DFT results

Cu₂Pt₃Ag₄ [Imm2] by PBEsol => mean atomic volume 14.9 Å3/atom
Ta₂AuAl [P4/mmm], (110) facet, 4.0 Å thick by r2SCAN => work function 4.10 eV
Hf₂MoFe₃ [R3̄m], Mo_Hf⁰ defect, cell size N_atoms = 24 by PBEsol (remark: not the ground state) => DOS near E_F (about ±0.4 eV) 1.116 states/eV per atom, spin polarization near the Fermi level -16.72 %, cell spin magnetic moment 7.626 μ_B, largest local magnetic moment (spin contribution) 0.834 μ_B
rock-salt TiN [Fm-3m], Ce substituting for Ti, 1 in 16 by HSE06 (remark: doubtful: the cell isn't fully relaxed) => energy of substitution 2.42 eV
Ti₂MoSi₂ [P4/mbm], Ti_Mo⁰ defect, cell size N_atoms = 40 by r2SCAN => DOS near E_F (about ±0.4 eV) 0.449 states/eV per atom
CrTi₂Ge₂ [P4/mbm], Ta_Ti defect, 1 out of 12 by HSE06 => energy of substitution 0.57 eV
Sc₃CoRh₂Pt₆ [C2/m] by HSE06 (remark: doubtful) => mean atomic volume 15.3 Å3/atom
Pd₂NiZn [Fm3̄m], Va_Zn⁰ defect, cell size N_atoms = 32 by PBEsol (remark: doubtful: the average over energy may be far from the value at the Fermi level itself, and can even change the other way) => DOS near E_F (about ±0.4 eV) 1.240 states/eV per atom, spin polarization near the Fermi level -53.09 %
MnPt₃Cu [Cmcm], (001) facet, 3.9 Å thick by PBEsol (remark: not the ground state) => DOS near E_F (about ±0.2 eV) 1.055 states/eV per atom, spin polarization near the Fermi level 21.64 %, largest local magnetic moment (spin contribution) 3.919 μ_B
Ti₆Ge₂Si [P31m], Ti_Ge⁰ defect, cell size N_atoms = 54 by WC => DOS near E_F (about ±0.4 eV) 0.772 states/eV per atom
protactinium diphosphide (PaP₂) [P4/nmm], Va_Pa⁰ defect, cell size N_atoms = 24 by TPSS => DOS near E_F (about ±0.4 eV) 0.586 states/eV per atom
La₂ScPt₄Al₃ [P4̄m2], Va_Pt⁰ defect (site 1 of 3), cell size N_atoms = 30 by HSEsol => DOS near E_F (about ±0.4 eV) 0.534 states/eV per atom
In2Al2NP3 [Pmm2], neutral In-on-Al antisite, 32-atom cell, from the pure elements by r²SCAN+rVV10 => defect formation energy 1.25 eV
InGaNSb [Pmn2₁], (100) facet, 9.6 Å thick by HISS (remark: doubtful: this k-mesh is coarse for a metal) => E_vac − E_CBM 4.04 eV
BiSb3Te6, (010) film, about 8 Å thick (on the ordered crystal's own axes), with Se for the outermost Te by PBEsol (remark: doubtful) => computed smallest valence-to-conduction band gap at the same k-point 0.624 eV
In₃PAs₂ [P3m1], Va_In⁰ defect (site 3 of 6), 48-atom simulation cell, with respect to the elemental phases by PBEsol (remark: doubtful) => defect formation energy 3.07 eV
Mg2Zn5S7 [R3m], neutral Mg vacancy (site 2 of 2), 42-atom cell by r2SCAN => mean outward displacement of first-shell atoms from the defect site -0.051 Å, maximum displacement of a host atom from its unrelaxed position 0.070 Å
Ni₇GaP₂ [I4/mmm], (100) facet, 3.6 Å thick by r²SCAN+rVV10 => surface energy γ 2.14 J/m²
SiBi₃O₇ [P6₃], Va_O⁰ defect (3-fold site), cell size N_atoms = 44 by r2SCAN => DOS near E_F (about ±0.4 eV) 0.318 states/eV per atom
Ta4NbGe3 [I4/mcm], (010) surface, 10.1 Å film by r2SCAN => surface energy γ 2.57 J/m²
scheelite-type BaMoO4 [I41/a], Pt substituting for Mo, 1 in 4 by AM05 => computed largest gap near E_F 1.097 eV, computed gap between the highest occupied and lowest unoccupied levels 1.097 eV [lab value: undoped BaMoO4 (I41/a): band gap 4.43 eV (Urbach fit of absorption edge)]
YbHgSn [P63mc] by PBEsol (remark: doubtful) => DOS near E_F (about ±0.2 eV) 1.143 states/eV per atom
In₃Ga₉Al₁₂Ge₂As₂₂ [P1], closely spaced dopants by PBEsol (remark: doubtful: the reference from which the result counts may be unsound) => pair association energy (negative favors association) -0.348 eV
Ta2NbW2Mo4 [C2/m] by MACE-MPA-0 (machine-learned potential) => mean atomic volume 16.5 Å3/atom
lanthanum diselenide (LaSe₂) [P2₁/c] by MS1 (remark: doubtful: it includes the strain energy of another functional's geometry) => formation energy per atom -1.86 eV per atom
La₂Ni₃Ga₂ [P2₁/m], Ni_Ga⁰ defect, cell size N_atoms = 28 by HSE06 => DOS near E_F (about ±0.4 eV) 0.506 states/eV per atom
Pd₈AuSn₂ [C2/m] by PET-OMAD-S (machine-learned potential) => formation energy per atom -0.37 eV per atom
CaSc2Pt3 [P4/mmm], Y substituting for Ca, 1 in 4 by HSE06 => DOS near E_F (about ±0.4 eV) 0.443 states/eV per atom
Ta₃NbC [C2/m] by PET-OMat-S (machine-learned potential) => mean atomic volume 15.8 Å3/atom
La₂Ni₄Sb₂CN [C2/m] by MACE-MPA-0 (machine-learned potential) => mean atomic volume 16.7 Å3/atom
Fe₂Al, (0001) thin film, thickness ≈ 10 Å, indexed as {111} in the underlying cubic cell, Mn substituted for the outermost Fe by r2SCAN => computed energy gap 0.00 eV
Rb3K2CuAs2 [R-3m] by PBEsol => polycrystalline shear modulus in the Voigt-Reuss-Hill approximation 8.73 GPa, E_VRH 22.59 GPa, elastic stiffness c11 35.15 GPa, elastic stiffness c12 13.43 GPa, elastic stiffness c13 4.78 GPa, elastic stiffness c33 48.56 GPa